We ran rigid-ion Morse (force field) on Cu₂O (Pn3̄m) (under biaxial strain of +2.4% in the (001) plane) (remark: without LO-TO splitting) and found that its highest Γ-point phonon frequency is 728 cm^-1. Measurements on unstrained Cu2O (Pn-3m) find a highest zone-centre phonon of 79 meV (Γ4- (Γ15-) mode). When CdI2-type HfS₂ ([11̄00]–[112̄0] shear strain: +1.12%) is calculated with LDA (remark: without LO-TO splitting), the highest Γ-point phonon frequency is 336 cm^-1. In experiments on unstrained HfS2 (1T, P-3m1), the highest zone-centre phonon is 337.4 cm⁻¹ (single crystal, 300 K, Raman scattering). When a nanosheet of MoS₂ (+2% uniaxial strain along the shortest lattice vector) is calculated with PET-OMAD-S (machine-learned potential) (remark: without LO-TO splitting), the highest Γ-point phonon frequency is 458 cm^-1. When SiO2 (P6322) (+2.4% biaxial strain in the (0001) plane) is calculated with Tersoff (force field) (remark: without LO-TO splitting), the highest Γ-point phonon frequency is 1224 cm^-1. Experimentally, unstrained SiO2 (P42/mnm) has a highest zone-centre phonon of 966.2 cm⁻¹ (Raman). We ran PBE on FeTeSe (Pmn2₁) (-1.5% uniaxial strain parallel to [010]) (remark: without LO-TO splitting) and found that its highest Γ-point phonon frequency is 279 cm^-1. When wurtzite HgS (P6₃mc) is calculated with CHGNet 0.3.0+D3(BJ) (machine-learned potential) (remark: without LO-TO splitting), the highest Γ-point phonon frequency is 269 cm^-1. When HgS (P3121) is measured, the highest zone-centre phonon is 342 cm⁻¹ (Raman and infrared spectroscopy). We ran MACE-MPA-0+D3(BJ) (machine-learned potential) on Hf₂BiLiO₆ (C2/m) (remark: without LO-TO splitting) and found that its highest Γ-point phonon frequency is 703 cm^-1. When hcp Al (P63/mmc) (+4.5% shear strain between [1-100] and [11-20]) is calculated with EAM (force field) (remark: without LO-TO splitting), the highest Γ-point phonon frequency is 290 cm^-1. When ZnCuMg₂O₄ (P4mm) is calculated with MACE-MPA-0 (machine-learned potential) (remark: without LO-TO splitting), the highest Γ-point phonon frequency is 506 cm^-1. We ran PBEsol on InTlP₂ (R3m) (remark: without LO-TO splitting) and found that its highest Γ-point phonon frequency is 313 cm^-1. We ran PBE on TlCl (Fm-3m) (+2.25% shear strain between [110] and [001]) (remark: without LO-TO splitting) and found that its highest Γ-point phonon frequency is 61 cm^-1. Experimentally, unstrained TlCl (Pm-3m) has a zone-centre TO phonon of 63 cm⁻¹ (infrared reflectivity oscillator fit). We ran PET-OMat-S+D3(BJ) (machine-learned potential) on In₄Se₃S (P3m1) (remark: without LO-TO splitting) and found that its highest Γ-point phonon frequency is 256 cm^-1. We ran r²SCAN+D3(BJ) on CdZn4SSe4 (Imm2) (remark: without LO-TO splitting) and found that its highest Γ-point phonon frequency is 301 cm^-1. We ran PBE on Zn₂CaBaGe₂ (P6̄m2) (remark: without LO-TO splitting) and found that its highest Γ-point phonon frequency is 198 cm^-1. When In2B2N3Sb (Amm2) is calculated with PET-OMAD-S (machine-learned potential) (remark: doubtful: it relaxed to a cell whose proportions differ from the given one's by over 8%; without LO-TO splitting), the highest Γ-point phonon frequency is 1738 cm^-1. When Zn₃HgS₂Se₂ (P3m1) is calculated with Stillinger-Weber (force field) (remark: without LO-TO splitting), the highest Γ-point phonon frequency is 432 cm^-1.